## CoNiAl (P3m1), -2.25% biaxial strain in the (10-10) plane
WC results
net magnetization: 0.28 μB/atom

## TaNbCo4 (P-6m2), +1.6% biaxial strain in the (0001) plane, other dimensions held
PBE results
net magnetization: 0.40 μB/atom

## EuZn2Ge2 (P4/nmm, No. 129), under biaxial strain of +1.5% in the (110) plane
PBEsol results
net magnetization: 1.37 μB/atom
expt.: unstrained EuZn2Ge2 (I4/mmm): saturation moment per atom = 1.32 μB (powder, in a saturating field, 2 K, magnetization at 5.5 T)

## Sr5Ti4CrO15 (Cmmm)
PBE+U results
net magnetization: 0.09 μB/atom

## HfV3O8 (Pmm2, No. 25)
vdW-DF-cx results
net magnetization: 0.25 μB/atom

## Mn2CoNi (Pmmm, No. 47)
WC results
net magnetization: 0.00 μB/atom

## Fe3AlGe (Pm-3m)
PBEsol results
net magnetization: 1.17 μB/atom

## VO2, sheet
LDA results
net magnetization: 0.00 μB/atom

## CoCu (R-3m, No. 166)
MS2 results
net magnetization: 0.88 μB/atom

## Mn2CoAgSb2 (R3m), -3% uniaxial strain along [11-20]
PBE results
net magnetization: 1.34 μB/atom

## gupeiite (Fe3Si), at p = 20 GPa
PBEsol results
net magnetization: 1.02 μB/atom
expt.: Fe3Si (D0_3, Fm-3m) at ambient pressure: saturation moment per atom = 1.15 μB (polycrystal, 300 K, MPMS magnetometry)

## LaNiB2 (P41, No. 76)
PBE results
net magnetization: 0.00 μB/atom

## Li2MnF6 (P-3m1, No. 164)
PBE+U results
net magnetization: 0.33 μB/atom

## Co3Cu2 (P3m1), +2% biaxial strain in the (0001) plane
AM05 results
net magnetization: 1.01 μB/atom

## V2WMoS8 (P-6m2, No. 187), -2% [1-100] uniaxial strain
PBE+D3(BJ) results
net magnetization: 0.12 μB/atom

## FeZn3O4 (Pmn21, No. 31)
PBE+U results
net magnetization: 0.50 μB/atom